{"compound": "BaBiNaNbO6", "space_group": "F-43m, No. 216", "method": "DFT-PBEsol", "average volume per atom [Å³ per atom]": 14.6}
{"compound": "BiLiO3", "space_group": "R-3, No. 148", "method": "DFT-PBE", "average volume per atom [Å³ per atom]": 13.0}
{"compound": "AlGa3In2N6", "space_group": "Cm, No. 8", "system": "-1.5% isotropic strain within the (001) plane", "method": "GFN1-xTB (tight binding)", "average volume per atom [Å³ per atom]": 13.9}
{"compound": "MoS4Sn", "space_group": "P-6m2, No. 187", "system": "-1.2% isotropic strain within the (0001) plane", "method": "r²SCAN+rVV10", "average volume per atom [Å³ per atom]": 19.8}
{"compound": "BPt", "space_group": "P63/mmc, No. 194", "method": "DFT-PBEsol", "average volume per atom [Å³ per atom]": 10.8, "lab value": "volume 9.91 Å³/atom (diffraction)"}
{"compound": "L10 PtZn", "space_group": "P4/mmm", "system": "-2% biaxial strain in the (001) plane", "method": "DFT (LDA)", "average volume per atom [Å³ per atom]": 13.4, "lab value": "unstrained PtZn (P4/mmm): volume 14.40 Å³/atom (diffraction)"}
{"compound": "As2Ga3InP2", "space_group": "Pmm2, No. 25", "system": "+0.5% isotropic strain within the (001) plane", "method": "DFT-PBEsol", "average volume per atom [Å³ per atom]": 22.7}
{"compound": "B2 NiTi", "space_group": "Pm-3m, No. 221", "system": "at 7.5 GPa", "method": "DFT-PBEsol", "average volume per atom [Å³ per atom]": 12.6, "lab value": "NiTi (P21/m) at ambient pressure: volume 13.68 Å³/atom (diffraction)"}
{"compound": "AgLi2Tl", "space_group": "Fm-3m, No. 225", "method": "PET-OMat-S (machine-learned potential)", "average volume per atom [Å³ per atom]": 18.0}
{"compound": "RuO4", "space_group": "C2/c", "system": "at 8 GPa", "method": "r²SCAN+D3(BJ)", "average volume per atom [Å³ per atom]": 11.7}
{"compound": "Co3Fe2Pt3", "space_group": "P-4m2, No. 115", "system": "-1.6% isotropic strain within the (001) plane", "method": "AM05", "average volume per atom [Å³ per atom]": 12.3}
{"compound": "HfTi3O8", "space_group": "C2/m", "method": "PET-OMat-S (machine-learned potential)", "average volume per atom [Å³ per atom]": 11.2}